[HISS] InGa4Sb5 (R3m): calculated smallest direct gap = 0.689 eV
[r²SCAN] BaBiFMg (P4/nmm): shear modulus (Hill average) = 24.27 GPa, Young's modulus (Hill average) = 60.57 GPa, elastic constant C11 = 86.78 GPa, elastic constant C12 = 16.53 GPa, elastic constant C13 = 28.77 GPa
[r2SCAN+D3(BJ)-ATM] Al2N4ScY (P4mm) (remark: without LO-TO splitting): top optical phonon = 836 cm⁻¹
[MS0] Sr3FeNb2O9 (P-3m1) (remark: doubtful: it includes the strain energy of another functional's geometry): energy of formation = -2.94 eV per atom
[r²SCAN] F3Li3MoS3 (R3): hole mass (harmonic mean over directions) = 0.419 m_e
[SCAN+rVV10] Sc4Hf2AlInC2 (I4/mmm): density of states within about 0.4 eV of the Fermi level = 0.379 states/eV per atom, energy of mixing from Sc2HfInC and Sc2HfAlC in the P4/mmm structure = 0.675 meV/atom
[Stillinger-Weber (force field)] ordered ZnS0.2Se0.8 (R3m), (11-20) in-plane biaxial strain of -2.4%: volume = 21.6 Å³ per atom
[LC-ωPBE] MgZrN2 (R-3m), -1% biaxial strain in the (0001) plane: calculated band gap = 6.82 eV
[GGA-PBEsol] B2Ba2MgO6 (R-3m): lowest optical phonon at the zone centre (negative if imaginary) = 58.18 cm⁻¹, mean lattice thermal conductivity at 300 K = 2.828 W/(m K), lattice thermal conductivity across the c axis at 300 K = 3.167 W/(m K), mean lattice thermal conductivity at 300 K with a single isotope of each element = 2.848 W/(m K)
[r²SCAN] CrNi2 (Cmcm), on the lattice of WNi2: lowest optical phonon at the zone centre (negative if imaginary) = 84.82 cm⁻¹
[GGA-PBEsol] NiTa3 (Pm-3n) (remark: doubtful: the average over energy may be far from the value at the Fermi level itself, and can even change the other way): density of states within about 0.4 eV of the Fermi level = 1.008 states/eV per atom
[vdW-DF] MoNbSe2Te2 (P3m1): density of states within about 0.2 eV of the Fermi level = 0.598 states/eV per atom, largest spin moment on one atom = 0.001 μB
[r²SCAN] LaO8Ta2Y (P2), (001) in-plane biaxial strain of -1.2% (remark: without LO-TO splitting): top optical phonon = 814 cm⁻¹
[r²SCAN] AlAs4GaInV (Pm), uniaxial [100] strain of +2.4%, laterally clamped: lowest optical phonon at the zone centre (negative if imaginary) = 47.88 cm⁻¹
[r2SCAN+D3(BJ)] Al4SeS3 (Cm): energy of formation = -0.99 eV per atom
[evGW@r2SCAN] Ba2FInO3 (P4/nmm), (001) in-plane biaxial strain of +2%: calculated smallest direct gap = 4.909 eV
[GGA-PBEsol] RhZnAl4 (I41/amd): energy of formation = -0.36 eV per atom
[GGA-PBEsol] Ta3W5 (Cmmm) (remark: without LO-TO splitting): top optical phonon = 211 cm⁻¹
[HSE] Co4RhTa3 (Cmmm) (remark: doubtful: the cell and its end members may not have kept one structure): energy of mixing from Ta3Rh5 and Ta3Co5 in the Cmmm structure = 11.01 meV/atom
[HSE] cubic antiperovskite Ca3GeO (Pm-3m): calculated band gap = 0.50 eV [experimental value: Ca3GeO (Imma): band gap 0.8 eV (powder, diffuse reflectance)]
[r²SCAN] ordered Mg0.4Cd0.6Se0.6S0.4 (Cm): longitudinal speed of sound in a polycrystal = 4.203 km/s, transverse speed of sound in a polycrystal = 1.984 km/s, elastic Debye temperature = 223.6 K
[r²SCAN] ordered Mg0.25Cd0.25Zn0.5Se (I-42m): energy of formation = -0.97 eV per atom
[PET-MAD-S 1.6 (machine-learned potential)] ordered Ta3Mo0.5W1.5 (Amm2): shear modulus (Hill average) = 60.34 GPa, Young's modulus (Hill average) = 161.8 GPa, Poisson's ratio (Hill average) = 0.340, longitudinal speed of sound in a polycrystal = 3.848 km/s, transverse speed of sound in a polycrystal = 1.893 km/s, elastic Debye temperature = 245.7 K
[r²SCAN] CdPtNiZn (I-4m2): energy of formation = -0.25 eV per atom
[GGA-PBEsol] TaV (P4/mmm), 3:3 superlattice: density of states within about 0.4 eV of the Fermi level = 1.435 states/eV per atom, Drude plasma energy (mean over directions) = 6.989 eV, Drude plasma energy (in the basal plane) = 7.487 eV, Drude plasma energy (along c) = 5.869 eV, resistivity times mean free path, ρλ (mean over directions) = 4.695 10⁻¹⁶ Ω m², resistivity times mean free path, ρλ (in the basal plane) = 3.957 10⁻¹⁶ Ω m²
[GGA-PBEsol] BaGe2PdSi (I4mm): volume = 20.4 Å³ per atom
[DFT-LDA] Sb4SnY3 (Pm-3m): energy of formation = -0.87 eV per atom
[HSE] AlIr2VY (I-4m2): lowest optical phonon at the zone centre (negative if imaginary) = 113.9 cm⁻¹
[PET-OMAD-S (machine-learned potential)] ordered Mg0.5Hg0.5S (P3m1), +1.5% [1-100] uniaxial strain: lowest optical phonon at the zone centre (negative if imaginary) = 20.96 cm⁻¹
[DFT-LDA] alpha-CO (P213) (remark: without LO-TO splitting): top optical phonon = 2212 cm⁻¹ [experimental value: highest zone-centre phonon 2139 cm⁻¹ (Raman scattering)]
[GGA-PBEsol] CaGaZn3 (I4mm) (remark: without LO-TO splitting): top optical phonon = 222 cm⁻¹
[PET-MAD-S 1.6 (machine-learned potential)] ordered Cd0.75Hg0.25Te (P-43m) (remark: without LO-TO splitting): top optical phonon = 140 cm⁻¹